Q: What does r²SCAN give for NaPbGdCl6 [P-1]?
A: The calculated energy gap is 3.53 eV.

Q: What does r²SCAN give for G-phase Nb6Fe16Si7 [Fm-3m]?
A: The volume per atom is 12.7 Å^3/atom.

Task: estimate the r²SCAN result for SrCrO4 [I41/a] (remark: the crystal is unstable).
Answer: decomposition energy per O2 released 3.54 eV per molecule

Q: What does r2SCAN+U give for triclinic NiTiO3 [P1, No. 1]?
A: The largest local moment is 1.67 Bohr magnetons, the magnetic polarization J is 0.15 T and the energy by which FM order is favored over the best competing order is -17.1 meV per magnetic atom.
As measured, NiTiO3 (trigonal, R-3) has an ordered moment of 2.2 μB (for Ni, 4.2 K). As measured, NiTiO3 (R-3) has a saturation moment per atom of 0.446 μB (in a saturating field, 1.5 K, pulsed-field magnetisation).